Sr2ZnPAs (Cmc21) was studied in LC-ωPBE, where its calculated smallest direct gap equals 5.819 eV. Ag2InSbSe4 (Cmme) was studied in r²SCAN, where its density of states within about 0.4 eV of the Fermi level equals 0.212 states/eV per atom. Within r2SCAN+D3(BJ), LaGeTe3 (P-31m) is found to have an energy of formation of -0.90 eV/atom. Within PET-OMAD-S (machine-learned potential), CaIn2CdCl6 (R3) is found to have an elastic constant C44 of 9.85 GPa, a Poisson's ratio (Hill average) of 0.369, a longitudinal speed of sound in a polycrystal of 3.189 km/s, a transverse speed of sound in a polycrystal of 1.451 km/s and an elastic Debye temperature of 160.7 K. Cu3SeF8 (C222) (on the lattice of Cu3TeF8) was studied in r²SCAN, where its calculated band gap equals 0.00 eV. Within HSE, Fe5Al4Ge (P4/mmm) (remark: doubtful: the cell isn't fully relaxed) is found to have a density of states within about 0.2 eV of the Fermi level of 0.301 states/eV per atom, a spin polarisation near the Fermi level of -15.67 % and a largest spin moment on one atom of 2.887 μB. Within DFT-LDA, Hf2FeNi9 (P4/mmm) is found to have a calculated band gap of 0.00 eV. Mo2CoPtAl8 (R3) was studied in r²SCAN, where its volume equals 14.6 Å³/atom. Pt4S (P-421c) was studied in SevenNet-l3i5 (machine-learned potential), where its energy of formation equals 0.10 eV/atom. Within r²SCAN, zinc tungstate (ZnWO4) (I41/a) is found to have a density of 7.762 g/cm³, a mean distance to the nearest neighbour of 1.851 Å, a lattice constant a of 4.835 Å, a lattice constant c of 11.47 Å and a mean distance from the W site to its 4 nearest neighbours of 1.813 Å. Experimentally, ZnWO4 (wolframite, P2/c) has a density of 7.872 g/cm³ (298 K, X-ray diffraction). Within GGA-PBEsol, PdSn (P21/m) is found to have an energy of formation of -0.51 eV/atom. Within rev-vdW-DF2, Hf3TiSe8 (R-3m) is found to have a reflectance at 589 nm of 38.09 %, a refractive index at 589 nm of 2.463, an extinction coefficient at 589 nm of 1.980, a refractive index at 193 nm of 1.928 and an extinction coefficient at 193 nm of 1.853. Ti2Cu3 (I4/mmm) was studied in HSE (remark: doubtful), where its volume equals 13.9 Å³/atom. In the lab, it shows a volume of 13.77 Å³/atom (diffraction). Within PET-MAD-S 1.6 (machine-learned potential), AgAlFBr3 (P1) is found to have a volume of 30.6 Å³/atom. Zn2SbNi3O8 (R-3m) was studied in GGA-PBEsol (remark: not the ground state), where its transverse speed of sound in a polycrystal equals 3.174 km/s and its elastic Debye temperature equals 483.5 K. Within SevenNet-l3i5 (machine-learned potential), Sc5RhNi4 (P4/mmm) is found to have a volume of 16.1 Å³/atom. ordered Sn0.5Ge0.5Se0.125S0.125Te0.75 (P-1) ((001) biaxial strain, ε = -1.2%) was studied in GGA-PBEsol, where its energy relative to the unstrained cell equals 2.768 meV/atom and its mean in-plane stress, positive in tension equals -1.234 GPa. Within GGA-PBEsol, Mg2LaSmCu4 (P-6m2) is found to have a volume of 19.5 Å³/atom. Within vdW-DF3-opt2, Ti5Pd (P4/mmm) is found to have a density of states within about 0.2 eV of the Fermi level of 1.295 states/eV per atom. MnPdN2 (I-42d) (-2.4% uniaxial strain along [100]) was studied in PET-MAD-S 1.6 (machine-learned potential), where its volume equals 11.1 Å³/atom. Ru3Ni2Cu (P4mm) (-0.75% biaxial strain in the (001) plane) was studied in PET-OMAD-S (machine-learned potential), where its energy relative to the unstrained cell equals 1.261 meV/atom and its mean in-plane stress, positive in tension equals -2.217 GPa. KAgMnF4 (P4/mmm) was studied in PBE+U, where its net moment equals 0.00 μB/atom. MnZn2InN (P4/mmm) was studied in vdW-DF2, where its density of states within about 0.2 eV of the Fermi level equals 0.426 states/eV per atom, its spin polarisation near the Fermi level equals 7.12 % and its largest spin moment on one atom equals 3.296 μB. V3Mo2Cr4 (P-3m1) (+3% shear, axes [1-100] and [11-20]) was studied in r²SCAN, where its density of states within about 0.2 eV of the Fermi level equals 0.543 states/eV per atom, its energy relative to the unstrained cell equals 3.143 meV/atom and its shear stress equals 2.687 GPa. RuFe2ZnC (P4/mmm) (uniaxial [001] strain of +2.4%) was studied in PBEsol+SOC, where its density of states within about 0.2 eV of the Fermi level equals 0.681 states/eV per atom, its largest spin moment on one atom equals 1.878 μB and its largest orbital moment on one atom, in size equals 0.059 μB. Within rVV10, C5H8N4O4 (Cc) (external pressure of 6 GPa) (remark: doubtful: two programs disagree under rVV10) is found to have a mean electron mass of 3.46 m_e. Within TASK, HfNbPtS6 (P3m1) ((0001) biaxial strain, ε = -3%) is found to have a density of states within about 0.2 eV of the Fermi level of 0.220 states/eV per atom. Within PET-OMat-S (machine-learned potential), RbRhS2 (R-3m) is found to have a shear modulus (Hill average) of 33.25 GPa, a Young's modulus (Hill average) of 84.54 GPa, an elastic constant C11 of 129.1 GPa, an elastic constant C12 of 36.82 GPa, an elastic constant C13 of 37.57 GPa and an elastic constant C33 of 83.33 GPa. Pb4SnSe3Te2 (I4mm) (+2% biaxial strain in the (001) plane) was studied in r²SCAN, where its volume equals 32.6 Å³/atom. Within HSE06+D3, C4F6 (R-3m) (at 3 GPa) (remark: doubtful) is found to have a hole mass (harmonic mean over directions) of 5.491 m_e. Zn3S2Se (P63mc) (external pressure of 6 GPa) was studied in evGW0@r2SCAN, where its calculated band gap equals 3.51 eV. Within GFN1-xTB (tight binding), 87R-silicon carbide ((11-20) biaxial strain, ε = -2.4%) is found to have a calculated band gap of 2.06 eV. When unstrained SiC (4H, P63mc) is measured, the band gap is 3.26 eV (below 5 K).